Computed values

C14 Laves phase NbFe2 by r2SCANh => volume 14.1 Å³/atom
Ba(IO3)2·H2O (space group C2/c) by vdW-DF-cx => volume 14.6 Å³/atom [measured: volume = 14.91 Å³/atom (diffraction)]
TlPbI3 (space group Cmcm) by LAK => volume 44.9 Å³/atom [measured: volume = 40.81 Å³/atom (diffraction)]
filled skutterudite CeOs4P12 by revPBE+D3 => volume 15.0 Å³/atom
B2 YAu by r²SCAN => volume 23.0 Å³/atom [measured: volume = 22.54 Å³/atom (diffraction)]
Cs3As (space group P63cm) by SCAN => volume 47.4 Å³/atom [measured: volume = 46.77 Å³/atom (293 K, diffraction)]
thallium arsenic selenide (Tl3AsSe3) (space group R3m) by PBE+D3 => volume 28.6 Å³/atom [measured: volume = 28.50 Å³/atom (diffraction)]
L12-ordered CoPt3 by r²SCAN => volume 14.5 Å³/atom [measured: volume = 14.06 Å³/atom (diffraction)]
Heusler Ni2NbGa (space group Fm-3m) by HSE => volume 13.0 Å³/atom
monazite-type strontium chromate(VI) by vdW-DF3-opt2 => volume 14.2 Å³/atom [measured: volume = 14.26 Å³/atom (diffraction)]
PbVO2(SeO3)F (space group Pbca) by optB86b-vdW => volume 14.4 Å³/atom [measured: volume = 14.46 Å³/atom (293 K, diffraction)]
Cr5B3 (space group I4/mcm) by r2SCAN+rVV10 => volume 9.0 Å³/atom [measured: volume = 9.18 Å³/atom (diffraction)]
NdB4 (space group P4/mbm) by r2SCAN-L => volume 10.8 Å³/atom [measured: volume = 10.56 Å³/atom (diffraction)]
La5Ge3 (space group P63/mcm) by GGA-PBE => volume 30.6 Å³/atom
trititanic acid (Ti3O5(OH)2) (space group C2/m) by vdW-DF2 => volume 12.4 Å³/atom [measured: volume = 11.31 Å³/atom (300 K, diffraction)]
Heusler Co2VGa by HSEsol => volume 11.5 Å³/atom [measured: volume = 12.08 Å³/atom (diffraction)]
B1 zirconium monocarbide by HSE06+D3 => volume 12.5 Å³/atom [measured: volume = 12.98 Å³/atom (298 K, diffraction)]
anti-CdI2-type ditantalum carbide by revPBE => volume 14.1 Å³/atom [measured: volume = 13.77 Å³/atom (293 K, diffraction)]
Pb3(B3O7)(NO3) (space group Pnma) by r2SCAN0 => volume 13.4 Å³/atom [measured: volume = 13.46 Å³/atom (293 K, diffraction)]
Sr2ZnSn2OS6 (space group P-421m) by r²SCAN => volume 25.0 Å³/atom
demicheleite-(Cl) (bismuth sulfide chloride) by r2SCAN+rVV10 => volume 25.7 Å³/atom [measured: volume = 25.79 Å³/atom (diffraction)]
manganocolumbite (manganese(II) niobate) by r2SCAN+D4 => volume 11.6 Å³/atom [measured: volume = 11.73 Å³/atom (diffraction)]
dimanganese trioxide (Mn2O3) (space group Pbca) by r2SCAN+D4 => volume 10.3 Å³/atom [measured: volume = 10.43 Å³/atom (diffraction)]
α-silver orthovanadate by r²SCAN => volume 14.5 Å³/atom [measured: volume = 14.58 Å³/atom (100 K, diffraction)]